Computed values

Task: estimate the r2SCAN+rVV10 result for Sb4 Te1 Y5 (space group Immm, #71).
Answer: net spin moment 0.00 Bohr magnetons per atom

Q: What does DFT-r2SCAN give for BaZnF4 (space group Cmc21)?
A: The crystallographic density Dx is 5.21 g/cm³, the energy relative to competing phases is 2 meV atom⁻¹ and the cohesive energy (E_coh) is 4.58 eV/atom.

Q: What does DFT-r2SCAN give for Fe2Pt (space group I41/amd)?
A: The enthalpy of formation is -0.22 eV/atom.

Q: What does DFT-HSE06 give for Cl1 H1 N1 Pr1 (space group Pnma, #62) (remark: 4f levels left out)?
A: The theoretical bandgap energy is 4.00 eV.

Q: What does DFT-r2SCAN give for Ca2SnIrO6 (space group P21/c)?
A: The theoretical minimum vertical gap between the valence and conduction bands is 0.40 eV.

Task: estimate the DFT-r2SCAN result for CoNiSi4 (space group P4/mmm).
Answer: theoretical bandgap energy 0.00 eV

Task: estimate the r2SCAN+rVV10 result for Ag2 In2 Se1 Te3 (space group C2, #5).
Answer: shear modulus μ 13 GPa and elastic modulus 37 GPa

Q: What does DFT-r2SCAN give for Fe2 Lu1 (space group P63/mmc, #194)?
A: The net spin moment is 1.28 Bohr magnetons per atom.
Experiment gives Fe2 Lu1 (Fd-3m) a saturation moment per atom of 0.967 μB.

Q: What does HSE06+D3 give for chalcopyrite CuAlSe2 (space group I-42d)?
A: The theoretical minimum vertical gap between the valence and conduction bands is 2.48 eV, the theoretical band gap in the presence of spin-orbit coupling is 2.44 eV, the crystallographic density Dx is 4.92 g/cm³ and the energy relative to competing phases is -49 meV atom⁻¹.
Experiment gives CuAlSe2 (I-42d) a band gap of 2.67 eV (chalcopyrite), a band gap of 2.67 eV (295 K) and a density of 4.7 g/cm³ (chalcopyrite).

Task: estimate the r2SCANh result for Ca1 Nb2 O4 (space group Pbcm, #57) (remark: without LO-TO splitting).
Answer: maximum zone-center phonon frequency (no LO-TO splitting) 724 cm^-1

Task: estimate the DFT-r2SCAN result for La2 O6 S1 (space group C2/c, #15).
Answer: enthalpy of formation -2.97 eV/atom

Q: What does DFT-r2SCAN give for Au4 In6 Rb1 (space group P-6m2, #187)?
A: The net spin moment is 0.00 Bohr magnetons per atom.

Task: estimate the DFT-r2SCAN result for Ba3CdNb2O9 (space group P-3m1).
Answer: crystallographic density Dx 6.49 g/cm³, energy relative to competing phases -40 meV atom⁻¹ and cohesive energy (E_coh) 5.99 eV/atom

Q: What does AMSET without the carriers' screening of phonons (r2SCAN's bands fitted to HSE06's, with spin-orbit coupling) give for Ga1 Ge1 P1 Sr2 (space group P21/m, #11)?
A: The p-type carrier mobility at 600 K computed with AMSET is 77 cm²/(V s), the peak thermoelectric power factor (PF) for holes calculated with AMSET at 600 K is 10.5 μW/(cm K²), the AMSET thermopower at 600 K for 10¹⁹ cm⁻³ hole doping is 266 uV/K, the p-type zT_max at 600 K for an assumed κ_lat is 0.47, the AMSET-calculated p-type mobility at 600 K along the axis with the second-highest mobility is 22 cm²/(V s) and the hole POP scattering rate at 600 K (undoped crystal) is 89.2 per ps.

Task: estimate the r2SCAN+rVV10 result for defect chalcopyrite ZnIn2Se4.
Answer: volume per atom 26.8 Å3/atom
Experiment gives ZnIn2Se4 (I-4) a volume of 26.60 Å³/atom (diffraction).

Task: estimate the r2SCAN+U result for Ni34Ti3O40 (space group I4/mmm).
Answer: volume per atom 9.5 Å3/atom

Task: estimate the DFT-r2SCAN result for B2 V1 W1 (space group Amm2, #38).
Answer: spin polarization of the current (negative for minority spin) 0.00 %, lowest plasma frequency ωp along any direction 4.93 eV, highest Drude plasma frequency along any direction 6.20 eV, resistivity–mean free path product 8.7 10⁻¹⁶ Ω m², product of bulk resistivity and mean free path along the most favourable axis 7.5 10⁻¹⁶ Ω m² and ρ × λ (worst-case axis) 11.5 10⁻¹⁶ Ω m²

Task: estimate the DFT-r2SCAN result for Zn2SnGeN4 (space group Pc) (temperature: 300).
Answer: largest eigenvalue of κ_lat (r2SCAN, phonon BTE, T = 300 K) 47.65 W/m·K, isotopically pure average lattice thermal conductivity at 300 K (r2SCAN, BTE) 46.48 W/m·K, 4-phonon to total scattering rate ratio for heat-carrying modes (phonon BTE, r2SCAN, 300 K) 3.9 %, thermal-conductivity-weighted median phonon mean free path at 300 K from r2SCAN BTE calculations 415.4 nm, r2SCAN phonon thermal conductivity in the a direction at 300 K from Boltzmann transport theory 41.12 W/m·K and lattice thermal conductivity along the b axis at 300 K (BTE, r2SCAN) 41.92 W/m·K

Q: What does Meep, on r2SCAN+rVV10 give for In1 Sc1 Zr2 (space group I4/mmm, #139)?
A: The wire-grid polarisation extinction ratio for 248 nm light is 22.8 dB and the TM transmittance of the wire-grid polarizer at 248 nm is 44 %.

Task: estimate the r2SCAN+U result for Ca1 F9 K1 V2 (space group C2221, #20).
Answer: shear modulus μ 25 GPa and elastic modulus 64 GPa

Task: estimate the DFT-r2SCAN result for the (331) surface of YPb3 (space group Pm-3m).
Answer: electron work function 3.68 eV

Q: What does linear response in r2SCAN give for ZrAl3-type MgPd3?
A: The λ is 0.36.

Q: What does DFT-r2SCAN give for Fe3 Si1 V2 (space group I41/amd, #141)?
A: The enthalpy of formation is -0.21 eV/atom.

Task: estimate the DFT-r2SCAN result for the (100) surface of Ca4Al2Si2O11 (space group C2).
Answer: surface energy per unit area 1.44 J/m²

Task: estimate the DFT-r2SCAN result for Mo4 Si3 V1 (space group I4/mcm, #140).
Answer: Ep,mid/Ep,max of the three principal plasma energies 0.92, integrated solar absorptance A_sol of an optically flat surface 39 %, daylight transmittance at a film thickness of 200 nm 0.00 %, quasi-static Q_LSPR (−ε1/ε2) at 555 nm 0.00, optical reflectivity at a wavelength of 555 nm 53 % and difference in %R between polarizations (λ = 555 nm) 3 points

Task: estimate the DFT-HSE06 result for double perovskite Ca3TeO6.
Answer: total (electronic + ionic) dielectric constant 14.3

Q: What does phonons at Γ and the response to a field (r2SCAN) give for Cu1 Ga1 S1 Se1 (space group I212121, #24)?
A: The static permittivity entered in the AMSET transport calculation is 10.8 and the effective phonon energy for polar optical scattering is 34 meV.

Task: estimate the r2SCAN+U result for zircon-type ErCrO4.
Answer: shear modulus μ 55 GPa and elastic modulus 146 GPa

Q: What does DFT-r2SCAN give for Cr1 O6 Sr1 Te1 (space group P312, #149)?
A: The K0 is 105 GPa.

Task: estimate the r2SCAN+rVV10 result for the (0001) facet of tetradymite (Bi2Te2S).
Answer: ionisation energy 5.49 eV

Task: estimate the DFT-r2SCAN result for the (103) surface of Sc4CoZn3 (space group P4/mmm).
Answer: surface energy per unit area 1.59 J/m²

Q: What does r2SCAN+rVV10 give for the Mn3 Pd7 (100) surface (space group C2/m, #12)?
A: The surface energy per unit area is 2.02 J/m².